Simulation summary

cubic Na3Bi, (110) surface, film 16.1 angstroms in thickness by hybrid DFT (HSE06) → electron affinity (EA) 3.25 eV
BiSbSeTe2, atomically thin sheet by hybrid DFT (HSE06) → electron affinity (EA) 4.44 eV
WS2, atomically thin sheet by HSE06@PBE → electron affinity (EA) 3.32 eV
r-BN, atomically thin sheet, 1L nanosheet by rev-vdW-DF2 → electron affinity (EA) 1.58 eV; vs measured: BN (cubic, F-43m): electron affinity = -0.3 eV
HfZrO4 in I41/a, (110) surface, 3.6 Å film by DFT (PBEsol) → electron affinity (EA) 2.49 eV
alpha-cristobalite SiO2 in P43212, (001) surface, film 8.8 angstroms in thickness by DFT (PBE) → electron affinity (EA) 4.50 eV; vs measured: SiO2 (phase not stated): electron affinity = 0.9 eV
AgGaSeTe in P3m1, (11-20) surface, film 9.6 angstroms in thickness by DFT (PBEsol) → electron affinity (EA) 4.48 eV
Al6P3As2Sb in C2, (100) surface, 12.0 Å film by LAK → electron affinity (EA) 4.19 eV
W3Se5S, atomically thin sheet by hybrid DFT (HSE06) (remark: doubtful) → electron affinity (EA) 3.65 eV
Cu3AlIn2O6 in C2/m, (010) surface, 4.7 Å film by DFT (PBEsol) → electron affinity (EA) 3.95 eV
β-Ga2O3 in C2/m, (100) surface, 17.9 Å film by HSE06@PBE → electron affinity (EA) 4.43 eV; vs measured: electron affinity = 4 eV (single crystal, (100) face, photoemission spectroscopy)
LaLuO3, (11-20) film, about 8 Å thick (on the ordered crystal's own axes) by HSE06@PBE → electron affinity (EA) 1.13 eV
portlandite (CaH2O2), atomically thin sheet, 3 ML by revPBE+D3(BJ) → electron affinity (EA) 0.99 eV
Lu2O3 in P-3m1, (0001) surface, 11.3 Å film by DFT (PBEsol) → electron affinity (EA) 2.73 eV; vs measured: Lu2O3 (Ia-3): electron affinity = 2 eV
BiSbTe3 in C2/m, atomically thin sheet, 2 ML by PBE+D3(BJ) → electron affinity (EA) 4.32 eV
3R-MoSe2 in R3m, sheet, 4 layers by PBE0@PBE (remark: doubtful) → electron affinity (EA) 3.56 eV
rocksalt MgO, (110) surface, film 10.5 angstroms in thickness by HSE03 → electron affinity (EA) 2.42 eV; vs measured: MgO (Fm-3m): electron affinity = 1 eV
1T-SnSe2 in P-3m1, atomically thin sheet, 1L nanosheet by PBE+D3 → electron affinity (EA) 5.20 eV; vs measured: SnSe2 (P-3m1): electron affinity = 5.18 eV (n-type)
2H-Si, (10-10) surface, hydrogen-terminated film, 13.3 Å thick by DFT (PBEsol) → electron affinity (EA) 3.87 eV
ordered Hf0.5Ti0.5O2 in I41/amd, (110) surface, film 4.8 angstroms in thickness by DFT (LDA) → electron affinity (EA) 4.58 eV
ordered Ga0.6Al0.4P in R3m, (11-20) surface, film 7.8 angstroms in thickness by HSE06+D3(BJ) → electron affinity (EA) 3.99 eV
Hg3S2Te in P3m1, (11-20) surface, film 4.4 angstroms in thickness by hybrid DFT (HSE06) → electron affinity (EA) 3.81 eV
corundum-type In2O3 in R-3c, (0001) surface, film 14.5 angstroms in thickness by HSE06@PBE → electron affinity (EA) 4.86 eV; vs measured: In2O3 (Ia-3): electron affinity = 4.5 eV
ZnTe in P63mc, (10-10) surface, 8.7 Å film by PBE+D4 → electron affinity (EA) 3.75 eV; vs measured: ZnTe (F-43m): electron affinity = 3.5 eV (300 K)